Simulation summary

Rb$_4$Sr$_2$ZrNbO$_7$N (P1, #1) by r²SCAN+rVV10 -> bulk modulus 73 GPa
Mg$_4$NiO$_5$ (Ama2, #40) by r²SCAN+U -> energy of formation -2.62 eV per atom
Sc$_2$Mg$_2$Zr$_2$Nb$_4$CuAl$_9$ (R-3m, #166) by GGA-PBEsol -> bulk modulus 115 GPa
Sc$_2$HfTaOs$_4$ (R-3m, #166) by r²SCAN -> bulk modulus 229 GPa
x-Ca2SiO4 (P21/c) by an estimate of Ce³⁺'s light (PBEsol ΔSCF and a learned potential's force constants) -> estimated Stokes shift of Ce³⁺ 0.22 eV, estimated width of each of Ce³⁺'s two emission bands at 300 K 190 meV
FeSi-type OsSi (P213) by r²SCAN -> shear modulus 88 GPa, Young's modulus 233 GPa
NaLi2Sc6W9Mo4 (P4/mmm) by r²SCAN -> energy of formation 0.04 eV per atom
ZnRuP$_2$O$_7$ (P2$_1$/c, #14) by HSE -> theoretical band gap 3.47 eV
Ac$_2$NTe (P4/nmm, #129) by r²SCAN -> density 8.36 g/cm³, cohesive energy 5.08 eV/atom, states at Fermi level 0.481 per eV per atom
CaBi$_2$O$_4$ (P4$_2$/mbc, #135) by r²SCAN -> mean surface energy of the equilibrium shape 0.48 J/m², share of the equilibrium shape on its main form of face 46 %, flatness of the equilibrium shape 1, elongation of the equilibrium shape 1.34, sphericity of the equilibrium shape 0.91, formation energy of a 5 nm particle -1.756 eV per atom
Sr$_2$Si$_5$N$_8$ (Cc, #9) by HSE -> theoretical least direct gap 4.86 eV [experiment: Sr2Si5N8 (Pmn21): optical gap = 4.4 eV (approximate, reflection spectrum)]
(11-20)-oriented K$_4$H(OH)$_3$ surface (R3m, #160) by r²SCAN -> ionization potential 3.59 eV